Computed values

Within LDA, a (001)-oriented surface of monoclinic Ge2Si3 (space group C2/m, no. 12) (10.7 Å thick hydrogen-passivated film) is found to have an IP of 4.91 eV.
A (111)-oriented surface of antifluorite K2S (8.6 Å slab) was studied in HSEsol, where its IP equals 3.90 eV.
Within GGA-PBEsol, a (110)-oriented surface of chalcopyrite CuInSe2 (6.1 Å slab) is found to have an IP of 5.16 eV. In experiments on CuInSe2 (I-42d), the ionisation energy is 5.65 eV (single crystal, (011) face, photoelectron spectroscopy).
A (11-20)-oriented surface of trigonal indium gallium antimonide (InGaSb2) (space group P3m1, no. 156) (8.9 Å slab) was studied in LDA, where its IP equals 4.90 eV.
Within revPBE+D3(BJ), the (11-20) surface of LiCuS (space group P63/mmc) (9.7 Å film) is found to have an IP of 5.35 eV.
Within GGA-PBE, a two-dimensional (2D) nanosheet of aluminum nitride (AlN) is found to have an IP of 5.32 eV.
A (10-10)-oriented surface of zincite (OZn) (8.4 Å slab) was studied in HSE06@PBE, where its IP equals 7.34 eV. As measured, it has an ionisation energy of 7.82 eV ((10-10) face).
Within LDA, a sheet of AuAlSe2 (space group Pmn21) (2 layers) is found to have an IP of 5.00 eV.
The (111) surface of Cs2GeCl6 (space group Fm-3m) (17.1 Å film) was studied in HSE06@PBE, where its IP equals 7.50 eV.
A (010)-oriented surface of monoclinic gallium aluminum arsenide (Ga3AlAs4) (space group Cm, no. 8) (6.1 Å slab) was studied in SCAN, where its IP equals 5.59 eV.
A (100)-oriented surface of orthorhombic AlIn2P2Sb (space group Imm2, no. 44) (10.5 Å slab) was studied in GGA-PBEsol, where its IP equals 4.91 eV.
The (11-20) surface of In2AsP (space group P3m1) (4.2 Å film) was studied in GGA-PBEsol, where its IP equals 5.45 eV.
The (10-10) surface of HgTe (space group P3221) (13.7 Å film) was studied in WC, where its IP equals 4.62 eV. In the lab, HgTe (F-43m) shows an ionisation energy of 5.5 eV (photoelectric threshold).
A (0001)-oriented surface of corundum-type Ga2O3 (9.1 Å slab) was studied in LDA, where its IP equals 7.21 eV.
Within r²SCAN+D3(BJ), a sheet of 2H-SnS2 (space group P-3m1) (4 layers) is found to have an IP of 6.93 eV. Experiment gives SnS2 (P-3m1) an ionisation energy of 6.54 eV.
The (010) surface of SnGeSi4 (space group Imm2) (8.0 Å film, hydrogen-capped) was studied in GGA-PBEsol, where its IP equals 4.45 eV.
A (0001)-oriented surface of beta-N4Si3 (5.8 Å slab) was studied in vdW-DF-cx, where its IP equals 6.14 eV.
The (010) surface of M'-YTaO4 (space group P2/c) (10.8 Å film) was studied in GGA-PBEsol, where its IP equals 7.62 eV.
A (11-20)-oriented surface of trigonal gallium aluminum nitride (GaAl2N3) (space group P3m1, no. 156) (7.8 Å slab) was studied in GGA-PBEsol, where its IP equals 5.59 eV.
Within HSE06@PBE, a (110)-oriented surface of stishovite (O2Si) (space group P42/mnm, no. 136) (5.9 Å slab) is found to have an IP of 9.50 eV. When O2Si (amorphous) is measured, the ionisation energy is 9.4 eV.
A two-dimensional (2D) nanosheet of Br7ClMg2Zn2 was studied in HSE03, where its IP equals 7.87 eV.
A (010)-oriented surface of monoclinic scandium aluminum nitride (Sc3AlN4) (space group C2/m, no. 12) (6.2 Å slab) was studied in GGA-PBEsol, where its IP equals 3.54 eV.
Within HSE03, a (010)-oriented surface of monoclinic Ge2STe (space group Cm, no. 8) (9.9 Å slab) is found to have an IP of 4.93 eV.
A (010)-oriented surface of monoclinic lithium scandium bismuth sulfide (Li2ScBiS4) (space group C2/m, no. 12) (9.4 Å slab) was studied in LDA, where its IP equals 5.13 eV.
The (11-20) surface of Ga2NP (space group R3m) (3.6 Å film) was studied in GGA-PBE, where its IP equals 5.67 eV.
Within HSE06@PBE, the (10-10) surface of hexagonal diamond Si (space group P63/mmc) (9.9 Å film, hydrogen-capped) is found to have an IP of 4.91 eV.
A two-dimensional (2D) nanosheet of monoclinic As2S8TiZn (space group C2, no. 5) (1 ML) was studied in r²SCAN, where its IP equals 6.21 eV.
A (10-10)-oriented surface of trigonal scandium indium nitride (Sc2InN3) (space group P-3m1, no. 164) (8.5 Å slab) was studied in r²SCAN, where its IP equals 3.76 eV.
Within r²SCAN, a (100)-oriented surface of orthorhombic B3NP2 (space group Imm2, no. 44) (6.0 Å slab) is found to have an IP of 5.78 eV.
Within LDA, a two-dimensional (2D) nanosheet of CdI2-type HfSe2 (1 ML) is found to have an IP of 5.73 eV.
Within GGA-PBE, a (10-10)-oriented surface of wurtzite CdO (12.4 Å slab) is found to have an IP of 5.46 eV.
The (0001) surface of α-quartz GeO2 (space group P3221) (9.4 Å film) was studied in HSE06@PBE, where its IP equals 9.48 eV.